In2Zn3Se6 (P3m1, #156), neutral selenium monovacancy (next to 3 In and 1 Zn), simulation box of 33 atoms
functional: HSE06+D3(BJ)
calculated widest band gap in the vicinity of the Fermi level: 1.007 eV
calculated ε(lowest unoccupied) − ε(highest occupied): 1.007 eV

monazite-type LaAsO4
functional: evGW0@r²SCAN
calculated widest band gap in the vicinity of the Fermi level: 7.546 eV
calculated ε(lowest unoccupied) − ε(highest occupied): 7.546 eV

K3HWOS4 (Pmn21, #31), substitutional selenium impurity at the sulfur site (site 2 of 3), 1 of 16 replaced
functional: DFT (PBEsol)
calculated widest band gap in the vicinity of the Fermi level: 2.212 eV
calculated ε(lowest unoccupied) − ε(highest occupied): 2.212 eV

Zn2CdMg3Te6 (Cm, #8), substitutional lithium impurity at the zinc site (site 1 of 2), x_Li = 16.7%
functional: hybrid DFT (HSE06)
calculated widest band gap in the vicinity of the Fermi level: 2.489 eV
calculated ε(lowest unoccupied) − ε(highest occupied): 0.000 eV

chalcopyrite MgSiAs2 (I-42d), Ca substituting for Mg, 1 in 16
functional: sX-LDA
calculated widest band gap in the vicinity of the Fermi level: 1.516 eV
calculated ε(lowest unoccupied) − ε(highest occupied): 1.516 eV
experiment: undoped MgSiAs2 (I-42d): optical gap = 1.83 eV (at an unstated temperature)

SrHI (P4/nmm, #129), substitutional bromine impurity at the iodine site, x_Br = 12.5%
functional: optB88-vdW
calculated widest band gap in the vicinity of the Fermi level: 3.247 eV
calculated ε(lowest unoccupied) − ε(highest occupied): 3.247 eV

Ti2HfGeO8 (Cm, #8)
functional: hybrid DFT (HSE06)
calculated widest band gap in the vicinity of the Fermi level: 4.277 eV
calculated ε(lowest unoccupied) − ε(highest occupied): 4.277 eV

quartz (SiO2) (P3221, #154), substitutional niobium impurity at the silicon site, 1 of 9 replaced
functional: DFT (r2SCAN)
calculated widest band gap in the vicinity of the Fermi level: 3.622 eV
calculated ε(lowest unoccupied) − ε(highest occupied): 1.600 eV
experiment: undoped SiO2 (quartz, P3121): band gap = 9.0 eV (approximate)

ZrO2 (P42/nmc), Pt substituting for Zr, 1 in 16
functional: PBEsol0
calculated widest band gap in the vicinity of the Fermi level: 4.790 eV
calculated ε(lowest unoccupied) − ε(highest occupied): 4.790 eV
experiment: undoped ZrO2 (tetragonal, P42/nmc): band gap = 5.8 eV

Ag3AsS4 (Pmn21), Bi substituting for Ag (site 1 of 2), 1 in 12
functional: B1WC
calculated widest band gap in the vicinity of the Fermi level: 1.838 eV
calculated ε(lowest unoccupied) − ε(highest occupied): 1.838 eV

Ac2PH2Br (P-3m1, #164), neutral oxygen interstitial, simulation box of 24 atoms
functional: DFT (r2SCAN)
calculated widest band gap in the vicinity of the Fermi level: 1.893 eV
calculated ε(lowest unoccupied) − ε(highest occupied): 1.893 eV

AgCsPSe3 (P21/c, #14), substitutional sulfur impurity at the phosphorus site, 1 of 4 replaced
functional: r²SCANh
calculated widest band gap in the vicinity of the Fermi level: 1.193 eV
calculated ε(lowest unoccupied) − ε(highest occupied): 1.193 eV
total spin magnetic moment of the cell: 1 μB
largest single-site spin moment (m_max): 0.426 μB
experiment: undoped AgCsPSe3 (P21/c): band gap = 2.55 eV (powder, 295 K, diffuse reflectance)

ordered Si0.5Ge0.375Sn0.125 (C2, #5), substitutional antimony impurity at the tin site, 1 of 6 replaced
functional: hybrid DFT (HSE06)
calculated widest band gap in the vicinity of the Fermi level: 0.473 eV
calculated ε(lowest unoccupied) − ε(highest occupied): 0.000 eV

tetragonal TiPbO3 (P4mm, #99), substitutional gold impurity at the titanium site, 1 of 8 replaced
functional: hybrid DFT (HSE06)
calculated widest band gap in the vicinity of the Fermi level: 1.319 eV
calculated ε(lowest unoccupied) − ε(highest occupied): 1.319 eV
total spin magnetic moment of the cell: 1 μB
largest single-site spin moment (m_max): 0.697 μB

ordered PbS0.5Se0.25Te0.25 (Pm, #6)
functional: DFT-LDA
calculated widest band gap in the vicinity of the Fermi level: 0.269 eV
calculated ε(lowest unoccupied) − ε(highest occupied): 0.269 eV

ordered Cd0.25Zn0.75Se0.25Te0.75 (R3m, #160)
functional: hybrid DFT (HSE06)
calculated widest band gap in the vicinity of the Fermi level: 1.803 eV
calculated ε(lowest unoccupied) − ε(highest occupied): 1.803 eV

ordered In0.375Ga0.25Al0.375As (Cm, #8), neutral arsenic on the aluminum site (site 2 of 3), simulation box of 48 atoms
functional: DFT (r2SCAN)
calculated widest band gap in the vicinity of the Fermi level: 0.665 eV
calculated ε(lowest unoccupied) − ε(highest occupied): 0.665 eV

α-As2Te3 (C2/m), Co substituting for As (6-fold site), 1 in 12
functional: GW (G0W0@r²SCAN)
calculated widest band gap in the vicinity of the Fermi level: 0.857 eV
calculated ε(lowest unoccupied) − ε(highest occupied): 0.857 eV
experiment: undoped As2Te3 (monoclinic, C2/m): band gap = 1.0 eV (0 K)

NbZrO4 (C2/m, #12)
functional: hybrid DFT (HSE06)
calculated widest band gap in the vicinity of the Fermi level: 2.810 eV
calculated ε(lowest unoccupied) − ε(highest occupied): 1.118 eV

ZnBaP2O7 (P-1, #2), substitutional antimony impurity at the zinc site, 1 of 4 replaced
functional: hybrid DFT (HSE06)
calculated widest band gap in the vicinity of the Fermi level: 2.311 eV
calculated ε(lowest unoccupied) − ε(highest occupied): 2.311 eV
total spin magnetic moment of the cell: 1 μB
largest single-site spin moment (m_max): 0.240 μB

TlSrSCl (R3m, #160), substitutional nitrogen impurity at the sulfur site, 1 of 7 replaced
functional: hybrid DFT (HSE06)
remark: doubtful
calculated widest band gap in the vicinity of the Fermi level: 1.712 eV

K4Cu2SbBi (Amm2, #38), substitutional selenium impurity at the antimony site, 1 of 4 replaced
functional: DD-RSH-CAM
remark: doubtful: the k-mesh, or the interpolation on it, may be too coarse
calculated widest band gap in the vicinity of the Fermi level: 0.593 eV
total spin magnetic moment of the cell: 1 μB
largest single-site spin moment (m_max): 0.054 μB

H2CdO2 (Cm), Zn substituting for Cd, 1 in 6
functional: evGW0@r²SCAN
calculated widest band gap in the vicinity of the Fermi level: 4.096 eV
calculated ε(lowest unoccupied) − ε(highest occupied): 4.096 eV
experiment: H2CdO2 (P-3m1): band gap = 4.45 eV (nanostructure, 40 nm, optical absorption)

ordered Cd0.75Hg0.25S0.75Se0.25 (Cm, #8), substitutional gold impurity at the mercury site, 1 of 4 replaced
functional: DFT (r2SCAN)
remark: doubtful: the moment doesn't fit the electron count, so bands are partly filled on this k-mesh
calculated widest band gap in the vicinity of the Fermi level: 0.515 eV
calculated ε(lowest unoccupied) − ε(highest occupied): 0.000 eV